Measurements on CaO (Fm-3m) find a volume of 13.97 Å³/atom (293 K, diffraction).
Task: estimate the rigid-ion Morse (force field) result for CsCl-type calcium oxide.
Answer: volume 12 Å³ per atom